In the lab, Lu2SiO5 (C2/c) shows a volume of 12.84 Å³/atom (293 K, diffraction).
Q: What does r²SCAN give for X2-Lu2SiO5 (C2/c)?
A: The cell volume per atom is 13 Å^3/atom.

Q: What does r²SCAN give for KSbP2S6 (P21)?
A: The heat of formation is -0.6 eV atom⁻¹.

Q: What does HSE06 give for Al$_2$MgO$_4$ spinel (Fd-3m, #227)?
A: The calculated energy gap is 7.2 eV.

Q: What does HSE06 give for N$_3$PSi (P2$_1$, #4)?
A: The calculated smallest direct gap is 5.88 eV.

Q: What does the RPA on the bulk modulus (on r2SCAN's orbitals) give for stannite Cu$_2$GeS$_4$Zn (I-42m, #121)?
A: The RPA bulk modulus is 79.1 GPa.

Q: What does r²SCAN give for δ-AuSn (10-11) (P6$_3$/mmc, #194)?
A: The E$_{vac}$ − E$_F$ is 4.5 eV.

Q: What does r²SCAN give for HgMg$_3$Te$_4$ (P-43m, #215)?
A: The calculated energy gap is 1.6 eV.

Task: estimate the PBEsol, with HSE06's band energies result for Ba$_2$ClP (R-3m, #166) (carriers: holes).
Answer: μ(m*$_{DOS}$/m$_0$)^(3/2) for holes 24 cm2/V·s, τ$_m$ (holes) 2 fs, abs(S) at n$_h$ = 10¹⁸ cm⁻³ (same model) 720 μV K⁻¹ and HSE06 valence-band density-of-states mass 8.77 mₑ

Q: What does r²SCAN give for AgAlMg$_2$Se$_4$ (I-42m, #121)?
A: The calculated smallest direct gap is 2.46 eV.

Q: What does r²SCAN give for MnNi$_4$ (101) (I4/m, #87)?
A: The specific surface energy is 2.4 J m⁻².

Task: estimate the HSE06 result for O$_4$SnV (P2/c, #13).
Answer: heat of formation -2.1 eV atom⁻¹

Task: estimate the diffusion Monte Carlo on cohesion (with LDA's fixed nodes, against r2SCAN) result for BaMg$_2$O$_3$ (Cmc2$_1$, #36).
Answer: DMC correction to E$_{coh}$ -0.10 eV atom⁻¹

Measurements on CeO2 (Fm-3m) find a volume of 13.20 Å³/atom (diffraction).
Task: estimate the r²SCAN result for ceria (CeO$_2$).
Answer: cell volume per atom 13 Å^3/atom

Q: What does r²SCAN give for CaO$_2$Sr (P4/mmm, #123)?
A: The D$_{calc}$ is 4.25 g cm⁻³, the decomposition energy ΔE$_d$ (compound minus competing phases) is 54 meV per atom and the cohesive energy per atom is 5.43 eV atom⁻¹.

Q: What does r2SCAN+rVV10 give for AsHLiY (112) (P4/nmm, #129)?
A: The specific surface energy is 1.1 J m⁻².

Task: estimate the r²SCAN result for the (111) surface of V3Mo2B6 (Cmmm).
Answer: specific surface energy 3.0 J m⁻²